First-principles data

monoclinic Ga2S3 (space group Cc) / HSE06+D3 (remark: the highest polar mode's) / Γ-point TO mode frequency: 417 cm^-1; vs measured: Ga2S3 (γ, F-43m): zone-centre TO phonon = 9.45 THz (298 K, infrared reflectivity)
galena (lead(II) sulfide) (space group Fm-3m, No. 225), using the r2SCAN-rVV10 relaxed structure / DD-RSH-CAM / calculated minimum vertical gap between the valence and conduction bands: 0.57 eV; vs measured: smallest direct gap = 0.41 eV (rocksalt, 300 K, direct)
CaB6 (space group Pm-3m) / r²SCANh / lattice parameter a: 4.134 Å; vs measured: a = 4.152 Å (CaB6 type, 300 K, X-ray diffraction)
rutile germania / DFT (PBE) / single-crystal elastic constant C33: 502 GPa / single-crystal elastic constant C44: 130 GPa / single-crystal elastic constant C66: 224 GPa; vs measured: C33 = 599.4 GPa (rutile structure, 298 K), C44 = 161.5 GPa (rutile structure, 298 K), C66 = 258.4 GPa (single crystal, ultrasonics)
LiNbO3-type lithium tantalate / DFT (PBE) / longitudinal sound velocity: 5.63 km/s / shear wave velocity: 3.36 km/s / Debye temperature: 500 K; vs measured: longitudinal speed of sound = 6.19 km/s, transverse speed of sound = 3.514 km/s (trigonal, 298 K, Hill average of measured adiabatic single-crystal elastic constants), Debye temperature = 452 K (single crystal, diffraction)
Ag7AsS6 (space group P213) / r²SCAN+D3 / calculated minimum vertical gap between the valence and conduction bands: 0.82 eV
tetragonal zircon BVO (space group I4_1/amd, No. 141) / BEEF-vdW / bulk modulus: 104 GPa; vs measured: BiVO4 (C2/c): bulk modulus = 150 GPa
diiron arsenide (Fe2As) (space group P4/nmm, No. 129) / LAK / enthalpy of formation: 0.05 eV atom⁻¹
Bi2MoO6 (space group P21/c) / RPBE (remark: it relaxed far from the starting structure) / ε_inf: 4.17
Magnéli phase V5O9 (space group P-1) / BEEF-vdW / calculated energy gap: 0.00 eV; vs measured: band gap = 0.2 eV
delta-yttrium(III) sulfide / HSE06 hybrid DFT / calculated minimum vertical gap between the valence and conduction bands: 2.38 eV; vs measured: band gap = 2.58 eV (monoclinic)
Pb3O4 (space group P42/mbc) / HSE06 hybrid DFT / enthalpy of formation: -1.00 eV atom⁻¹; vs measured: formation enthalpy = -171.7 kcal/mol, or -1.064 eV/atom (red lead, 298 K)
scheelite hafnium germanate / HSE06 hybrid DFT / enthalpy of formation: -2.68 eV atom⁻¹
cubic Laves phase lanthanum dialuminide / r²SCAN, at 300 K with vibrations / cell volume per atom: 22.7 Å^3/atom
Heusler LiPd2Ge / revPBE+D3 / enthalpy of formation: -0.72 eV atom⁻¹
rocksalt sodium bromide (space group Fm-3m, No. 225) / vdW-DF-cx / single-crystal elastic constant C33: 46.0 GPa / single-crystal elastic constant C44: 9.5 GPa / single-crystal elastic constant C66: 9.5 GPa; vs measured: C44 = 10.15 GPa (single crystal, 298 K)
auricupride (Cu3Au) / r²SCANh / lattice parameter a: 3.736 Å; vs measured: a = 3.74 Å (diffraction)
Co3Al2Si3O12 (space group Ia-3d) / rev-vdW-DF2 / site-resolved spin magnetic moment of Co: 2.54 μB
2H-MoSe2 (space group P63/mmc) / rVV10 / single-crystal elastic constant C33: 53.8 GPa / single-crystal elastic constant C44: 13.7 GPa / single-crystal elastic constant C66: 59.5 GPa; vs measured: C33 = 54.9 GPa (femtosecond pump-probe), C44 = 18.8 GPa (single crystal, micro-Brillouin light scattering), C66 = 71 GPa (single crystal, micro-Brillouin light scattering)
K1 O6 Te2 Y1 (space group Pnma, No. 62) / r²SCAN+rVV10 / calculated energy gap: 3.26 eV
alpha-silver gallium oxide (space group R-3m, No. 166) / rVV10 / lattice parameter a: 3.047 Å / lattice constant c: 18.880 Å; vs measured: a = 2.991, c = 18.555 Å (3-layer polytype, powder XRD)
Ag1 I3 O9 Pd1 (space group P-1, No. 2) / vdW-DF-cx / cell volume per atom: 15.1 Å^3/atom; vs measured: volume = 15.61 Å³/atom (173 K, diffraction)
ScCo2 (space group Fd-3m) / r²SCAN+D3 / cell volume per atom: 13.4 Å^3/atom; vs measured: volume = 13.63 Å³/atom (diffraction)
Gd211 (BaGd2CuO5) (space group Pnma, No. 62) / r²SCAN0 (remark: in its own antiferromagnetic order) / magnetic moment: 0.00 μB per atom
double perovskite barium nickel tungstate / PBE0 / calculated energy gap: 5.39 eV; vs measured: band gap = 3.2 eV (powder, UV-visible diffuse reflectance)
rock-salt CoO (space group Fm-3m) / r²SCAN+rVV10 (remark: in its own antiferromagnetic order) / magnetic moment: 0.00 μB per atom
body-centered cubic silver orthophosphate / revTPSS / cell volume per atom: 13.6 Å^3/atom; vs measured: volume = 13.68 Å³/atom (diffraction)
C15 LaRu2 (space group Fd-3m) / vdW-DF3-opt2 / magnetic moment: 0.00 μB per atom
vacancy-ordered double perovskite cesium hexabromotellurate / DFT (PBE) / cell volume per atom: 40.4 Å^3/atom; vs measured: volume = 35.85 Å³/atom (diffraction)
high-temperature Ru2Ge3 / OFR2 / lattice parameter a: 5.716 Å / lattice constant c: 9.247 Å; vs measured: a = 5.709 Å (tetragonal Ru2Si3 type, x-ray diffraction)
rocksalt tantalum monocarbide / BEEF-vdW / cell volume per atom: 11.2 Å^3/atom; vs measured: volume = 11.04 Å³/atom (diffraction)
rubidium carbonate (Rb2CO3) (space group P2_1/c, No. 14) / PBE0 / enthalpy of formation: -1.80 eV atom⁻¹; vs measured: formation enthalpy = -269.6 kcal/mol, or -1.949 eV/atom (298 K)